compound & space group & case & theory & result & experimental value \\
\hline
BaYGaTaN3 & P21/m & - & DFT (r2SCAN) & ρ 6.94 g/cm³; decomposition energy (negative if stable) 29 meV per atom; cohesion energy 5.82 eV atom⁻¹; N(EF) 0.11 per eV per atom & - \\
CaBe3O4 & P-62c & - & DFT (r2SCAN) & E_form -2.96 eV atom⁻¹ & - \\
CuGaSi2P4 & I-4 & - & DFT (r2SCAN) & calculated Eg^dir 1.16 eV & - \\
Mo7Al6B28 & P6/m & - & DFT (r2SCAN) & modulus of rigidity 159 GPa; elastic modulus 389 GPa & - \\
D019 Fe3Sn & - & - & DFT (r2SCAN) & net magnetization 2.00 μB/atom & saturation moment per atom 1.7 μB (single crystal, 2 K, SQUID magnetometry) \\
AlB3C3 & R-3c & - & hybrid DFT (HSE06) & calculated electronic band gap 1.24 eV & - \\
LaC4 & C2/m & - & r2SCAN+rVV10 & ρ 4.91 g/cm³; cohesion energy 7.25 eV atom⁻¹; N(EF) 0.263 per eV per atom & - \\
Rb3Ba70(BO3)24P23 & P-3m1 & - & DFT (r2SCAN) & ρ 4.57 g/cm³; cohesion energy 5.46 eV atom⁻¹ & - \\
Ru2TiSi & Fm-3m & (331) surface & DFT (r2SCAN) & surface energy 3.00 J m-2 & - \\
FeAlVO4 & Imma & - & r2SCAN+rVV10 & ρ 4.70 g/cm³; decomposition energy (negative if stable) 36 meV per atom; cohesion energy 6.13 eV atom⁻¹ & - \\
Zr2Ga (11-20) surface & P63/mmc & - & DFT (r2SCAN) & electron work function 4.02 eV & - \\
YSc2Ge6SbTe12 & C2/m & (021) surface & r2SCAN+rVV10 & surface energy 0.42 J m-2 & - \\
Zr6ON & R32 & - & DFT (r2SCAN) & elongation of the Wulff polyhedron 1.02; flatness of the Wulff construction 1; average surface energy γ_avg of the Wulff particle 1.89 J m-2; formation energy of a 5 nm nanoparticle -1.008 eV atom⁻¹; sphericity of the equilibrium crystal shape 0.96 & - \\
Nb3VO6(SO4)4 & P1 & - & hybrid DFT (HSE06) & calculated electronic band gap 2.88 eV & - \\
Ba31TmO31N & C2/m & - & r2SCAN0 & ρ 6.15 g/cm³; decomposition energy (negative if stable) 27 meV per atom & - \\
Ca3Y2Te6 & C2/m & - & r2SCAN+rVV10 & E_form -1.80 eV atom⁻¹ & - \\